DFT results

compound & symmetry & lab value & theory & volume per atom [Å^3/atom] \\
\hline
CaBr2 & C2/c & CaBr2 (Pnnm): volume = 32.74 Å³/atom (diffraction) & r²SCAN & 35.5 \\